Computed values

Task: estimate the MS0 result for O₂RbSb (space group C2/c, #15).
Answer: mean atomic volume 21.7 Å3/atom

Q: What does WC give for post-perovskite MgO₃Si?
A: The mean atomic volume is 8.3 Å3/atom.
Experimentally, MgO3Si (Pbca) has a volume of 10.40 Å³/atom (diffraction).

Task: estimate the CAM-B3LYP result for Al₂In₅P₇ (space group R3m, #160).
Answer: calculated band gap 4.38 eV

Task: estimate the DFT-PBEsol result for bixbyite-type Al₂O₃.
Answer: lowest zone-center optical phonon frequency (negative if imaginary) 242.0 cm-1

Q: What does MS1 give for Ca₂NaP₂Rb (space group P4mm, #99)?
A: The calculated E_g^dir is 1.579 eV.

Q: What does DFT (r2SCAN) give for AsBiLu₂O₈ (space group C2, #5) (biaxially strained by -2.4% in the (001) plane)?
A: The static relative permittivity is 16.2.

Q: What does DFT-PBEsol give for alpha-C₃Mg₂?
A: The static relative permittivity is 10.8.

Q: What does r²SCAN+rVV10 give for Ga₃InP₃Sb (space group Pm, #6) (remark: doubtful: it includes the strain energy of another functional's geometry)?
A: The enthalpy of formation is -0.31 eV atom⁻¹.

Task: estimate the DFT-PBEsol result for O₈Sc₄Sn (space group C2/m, #12) (lattice parameters set to Ga₄SnO₈ values) (remark: without LO-TO splitting).
Answer: top zone-centre optical mode 746 cm-1

Task: estimate the DFT-PBEsol result for CdK₂O₄Sn (space group I-4, #82).
Answer: static relative permittivity 11.1

Q: What does DFT-PBEsol give for Pd₅Ti₃ (space group P4/mmm, #123) (remark: without LO-TO splitting)?
A: The top zone-centre optical mode is 267 cm-1.

Task: estimate the PET-OMat-S+D3(BJ) (machine-learned potential) result for Hg₄S₃Te (space group P-43m, #215).
Answer: aggregate shear-wave velocity V_S 1.312 km/s and elastic-constant Debye temperature T_D 145.0 K

Q: What does vdW-DF-cx give for F₆MgNaRb₂ (space group Fm-3m, #225) (remark: without LO-TO splitting)?
A: The top zone-centre optical mode is 430 cm-1.

Task: estimate the DFT-PBEsol result for AgGa₂Zr (space group P4/mmm, #123) (biaxially strained by +3% in the (001) plane).
Answer: lowest zone-center optical phonon frequency (negative if imaginary) 94.78 cm-1

Task: estimate the DFT (r2SCAN) result for CdSe₇Zn₆ (space group R3m, #160) (remark: without LO-TO splitting).
Answer: top zone-centre optical mode 244 cm-1

Task: estimate the r²SCAN+D3(BJ) result for STeW (space group R3m, #160) (biaxially strained by -0.5% in the (0001) plane).
Answer: mean atomic volume 21.2 Å3/atom

Q: What does GFN1-xTB (tight binding) give for AlGa₃P₄ (space group Amm2, #38)?
A: The formation energy referenced to the P42/mnm phases of AlP and GaP is -31.27 meV/atom.

Q: What does rVV10 give for Pt₂S₂Te₄Zr (space group P3m1, #156) (1.5 GPa) (remark: without LO-TO splitting)?
A: The top zone-centre optical mode is 280 cm-1.

Q: What does hybrid DFT (HSE06) give for DyP₂Ru₂ (space group I4/mmm, #139)?
A: The magnetic moment per atom is 1.00 μ_B/atom.

Q: What does SG4 give for CdPtW (space group P4/nmm, #129)?
A: The mean atomic volume is 16.6 Å3/atom.

Task: estimate the hybrid DFT (HSE06) result for AsIn₄N₂P (space group Pm, #6).
Answer: mean atomic volume 20.8 Å3/atom

Q: What does DFT-PBEsol give for MoNW (space group P4/nmm, #129)?
A: The ρ_0λ along c is 24.37 10⁻¹⁶ Ω m².

Task: estimate the DFT (r2SCAN) result for HfMn2Cu2Zn (space group Imm2).
Answer: mean atomic volume 13.2 Å3/atom

Q: What does DFT-PBEsol give for Hg₅S₄Se (space group Imm2, #44)?
A: The enthalpy of formation is -0.20 eV atom⁻¹.

Q: What does WC give for rhombohedral AlBiO₃ (remark: doubtful: it includes the strain energy of another functional's geometry)?
A: The enthalpy of formation is -2.15 eV atom⁻¹.

Task: estimate the DFT-PBEsol result for CsSe₄TlY₂ (space group P-6m2, #187) (ε_[0001] = -1%, uniaxial).
Answer: static relative permittivity 15.3

Task: estimate the DFT (r2SCAN) result for Cl₄CsInRb₂ (space group P2/m, #10).
Answer: mean atomic volume 37.0 Å3/atom

Task: estimate the DFT (r2SCAN) result for Cd₄MgS₄Te (space group Imm2, #44).
Answer: mean nearest-neighbour (NN) distance of sulfur for a coordination number of 4 2.546 angstrom

Task: estimate the SevenNet-0 (machine-learned potential) result for CuHgNaSe₄Sn (space group I-4, #82) (biaxially strained by +1.2% in the (110) plane) (remark: without LO-TO splitting).
Answer: top zone-centre optical mode 193 cm-1

Task: estimate the SG4 result for AsGeK (space group R3m, #160).
Answer: bulk modulus B_0 35 GPa

Task: estimate the PET-OMAD-S (machine-learned potential) result for MgP₂Sb₂Si₂Zn (space group C2, #5).
Answer: arithmetic mean of the Voigt and Reuss shear moduli 28.46 GPa, Hill-averaged Young's modulus 73.83 GPa, highest Gamma-point phonon wavenumber of the calculated cell 432.3 cm-1, formation energy referenced to the I-4 phases of MgZnSi₂P₄ and MgZnSi₂Sb₄ 48.33 meV/atom, Poisson's ratio from the Hill-averaged bulk and shear moduli 0.297 and longitudinal sound velocity v_l (polycrystalline) 4.981 km/s

Q: What does PBE0 give for Ca₂N₂Ni (space group I4/mmm, #139)?
A: The calculated band gap is 3.21 eV.